Computed values

formula & symmetry & case & experiment & theory & remark & calculated band gap [eV] \\
\hline
orthorhombic CdPdO$_{2}$ & Pmna & - & - & HSE06@PBE & - & 2.3 \\
tetragonal YScGaN$_{3}$ & I4mm & - & - & GGA-PBE & - & 0.7 \\
monoclinic SnGe$_{3}$SSe$_{3}$ & Pm & - & - & GW (G₀W₀@PBE) & - & 0.9 \\
tetragonal TiHfCN & P4/mmm & (001) biaxial strain, ε = +1.5% & - & optB88-vdW & - & 0.0 \\
cubic PbTiO3 & Pm-3m & - & - & r²SCAN & - & 2.0 \\
monoclinic YScIn$_{2}$N$_{4}$ & P2/m & - & - & PBEsol0 & - & 3.7 \\
monoclinic Ge$_{2}$SeTe & Cm & (010) biaxial strain, ε = +2% & - & DFT-LDA & - & 0.2 \\
anti-Ruddlesden-Popper Ba4Sb2O & I4/mmm & +3% uniaxial strain along [110], other dimensions held & - & r²SCAN & - & 1.0 \\
GaAlPSb & Pmm2 & on the lattice of GaAlAsSb & - & HSE & doubtful: the step to a band edge, which was taken from another method's bands, may not hold here & 0.8 \\
rhombohedral LaBiAl$_{2}$O$_{6}$ & R32 & +3.38% shear deformation between [1$\bar{1}$00] and [0001] & - & HSE & doubtful: the cells may differ in a second way, such as a distortion that only some of them made, so their differences needn't come from the stated change & 4.0 \\
rhombohedral PbCd$_{3}$Se$_{2}$Te$_{2}$ & R3m & - & - & GGA-PBE & - & 0.0 \\
BiAsSTe2 & - & sheet & - & HSE06@PBE & - & 1.4 \\
rhombohedral InGaO$_{3}$ & R32 & (0001) biaxial strain, ε = -2.25% & unstrained InGaO3 (β-Ga2O3 type, C2/m): band gap = 3.3 eV (approximate) & HSE06@PBE & - & 3.1 \\
monoclinic Mo$_{2}$S$_{3}$Se & P2$_{1}$/m & - & Mo2S3Se (alloy, P63/mmc): optical gap = 1.79 eV (1 layer, photoluminescence) & GFN1-xTB (tight binding) & doubtful: it relaxed to a cell whose proportions differ from the given one's by over 8% & 1.0 \\
orthorhombic FeNiB & Fmmm & +3% uniaxial deformation along [001] & - & GGA-PBEsol & - & 0.0 \\
tetragonal Mg$_{3}$SnS$_{2}$Te$_{2}$ & P4/mmm & - & - & HSE & - & 0.0 \\